Calculated properties

DFT (LDA) gives Mn3AgZn4 (space group Cmmm, #65) (cell parameters taken from Mn3CuZn4) a calculated bandgap energy of 0.00 eV. GW (G0W0 from PBEsol) predicts that Li2ZrWO6 (space group R3, #146) (biaxially strained by -4.5% in the (0001) plane) has a calculated bandgap energy of 4.64 eV. DFT-PBEsol gives Fe4PtNi3 (space group C2/m) a calculated bandgap energy of 0.00 eV. GW (G0W0 from PBE) gives rock-salt PbTe (space group Fm-3m) (-0.5% biaxial strain in the (110) plane) a calculated bandgap energy of 1.11 eV. In experiments on unstrained PbTe (rock salt, Fm-3m), the band gap is 0.19 eV (4 K, earlier experiment). DFT (LDA) predicts that ScGeSbTe4 (space group R3m, #160) (biaxially strained by +2% in the (0001) plane) (remark: doubtful: the gap is so narrow that the bands may be crossed or inverted) has a calculated bandgap energy of 0.04 eV. GFN1-xTB (tight binding) predicts that Si2CN4 (space group Aea2, #41) (+2.4% (001) biaxial strain, out-of-plane dimension fixed) has a calculated bandgap energy of 3.68 eV. PBE+D3 predicts that Mg2HgZnSe4 (space group P4mm, #99) has a calculated bandgap energy of 0.00 eV. PBE0@PBE gives ordered Hf0.5Zr0.5O2 (space group Pmmn, #59) (biaxially strained by -0.75% in the (001) plane) a calculated bandgap energy of 7.06 eV. PBEsol+D3 predicts that Al6N5P (space group Cm, #8) has a calculated bandgap energy of 0.58 eV. DFT-PBEsol predicts that SnWO5 (space group Pmn21) has a calculated bandgap energy of 0.85 eV. DFT-PBE predicts that ordered Hf0.25Ti0.75O2 (space group Cmmm, #65) has a calculated bandgap energy of 2.03 eV. DFT-r2SCAN gives Sc2In2AlBN6 (space group Cm, #8) a calculated bandgap energy of 1.69 eV. revTPSS predicts that InTlAlAs3 (space group Cm, #8) has a calculated bandgap energy of 0.00 eV. DFT-PBE gives octalithium stannate (space group P6_3cm, #185) a calculated bandgap energy of 2.76 eV. SCAN gives alpha-bismuth a calculated bandgap energy of 0.00 eV. When it is measured, the smallest direct gap is 0.01 eV (semimetal, gap at L point, approximate). TPSS predicts that K4Ag2AsBi (space group Amm2, #38) has a calculated bandgap energy of 1.17 eV.